FeO6Sr2Ta (P4/mmm, tetragonal), uniaxial strain ε = +1% along [100]
functional: DFT (PBEsol)
V/N: 12.4 Å3/atom
expt.: unstrained FeO6Sr2Ta (P21/c): volume 12.57 Å³/atom (diffraction)

AgCuInSn (Pm, monoclinic), 0.5 GPa
functional: SCAN
DOS near EF (about ±0.2 eV): 0.337 states/eV per atom

15R-CSi
functional: DFT (PBE)
frequency of the lowest Γ-point optical mode (negative values denote imaginary frequencies): 162.8 cm^-1
mean high-frequency relative permittivity: 7.114
long-wavelength index of refraction (isotropic average): 2.667
birefringence (ne − no): 0.049
expt.: electronic permittivity 6.52 (15R, in the basal plane, 300 K), refractive index 2.65 (15R, in the basal plane); CSi (15-layer polytype, R3m): size of the birefringence 0.0474 (doped, at 584 nm, interference fringes in a prism)

O3Y2 (R-3c, rhombohedral)
functional: PET-OMat-S (machine-learned potential)
V/N: 14.8 Å3/atom
expt.: O3Y2 (Ia-3): volume 14.89 Å³/atom (diffraction)

C (Fd-3m), +1% biaxial strain in the (001) plane
functional: CHGNet 0.3.0 (machine-learned potential)
ΔE vs. the undeformed cell: 2.399 meV/atom
average of the two in-plane principal stresses (tension taken as positive): 6.385 GPa

WReSnSe6 (Cm), -1% biaxial strain in the (001) plane
functional: DFT-LDA
DOS near EF (about ±0.2 eV): 0.341 states/eV per atom

Al3PAs2 (P3m1)
functional: DFT (PBEsol)
elastic stiffness coefficient c13: 40.77 GPa
elastic stiffness coefficient c33: 149.1 GPa
elastic stiffness coefficient c44: 36.45 GPa

Mo2N3W (C2/m, monoclinic)
functional: PET-MAD-S 1.6 (machine-learned potential)
remark: without LO-TO splitting
highest optical phonon frequency at Γ: 599 cm^-1

CHf3N3V (I4mm, tetragonal), biaxial ε∥ = +0.5%, (001) plane
functional: DFT (PBE)
remark: doubtful
DOS near EF (about ±0.2 eV): 0.455 states/eV per atom
ΔE vs. the undeformed cell: 1.061 meV/atom
average of the two in-plane principal stresses (tension taken as positive): 2.973 GPa

Cl3HgK (Pm-3m, cubic), same cell size and shape as KCdCl3
functional: DFT (PBEsol)
DOS near EF (about ±0.2 eV): 0.092 states/eV per atom

WNb3Se7Te (P3m1), -0.75% biaxial strain in the (0001) plane
functional: r²SCAN+D3(BJ)
a-axis lattice constant: 3.415 Å
c-axis lattice parameter: 26.20 Å
mass per unit volume: 7.172 g/cm^3
mean NN distance: 2.591 Å
shortest bond length from Nb to its first coordination sphere: 2.562 Å
largest Nb–ligand distance in the first coordination shell: 2.778 Å

S2Sn (Fd-3m, cubic)
functional: DFT (PBEsol)
remark: doubtful
εs: 13.7
expt.: S2Sn (P-3m1): static permittivity 6.2 (along c, infrared reflectivity)

SeTeW (Cm, monoclinic), biaxial ε∥ = +1.6%, (001) plane
functional: rVV10
largest Te–ligand distance in the first coordination shell: 2.771 Å
ε⊥ (normal to the (001) plane): -0.659 %

WMoO6 (Pmm2), +1.5% uniaxial strain along [001], other dimensions held
functional: PBE+rVV10L+U
remark: doubtful
harmonic mean of the directional hole effective masses: 1.681 m_0

hcp Mg (P63/mmc), +3% biaxial strain in the (10-10) plane, other dimensions held
functional: DFT (PBEsol)
mean NN distance: 3.211 Å
shortest bond length from Mg to its first coordination sphere: 3.211 Å
largest Mg–ligand distance in the first coordination shell: 3.282 Å

ordered Co3As0.5P0.5 (C2, monoclinic)
functional: PET-OMat-S (machine-learned potential)
enthalpy of formation: -0.18 eV atom⁻¹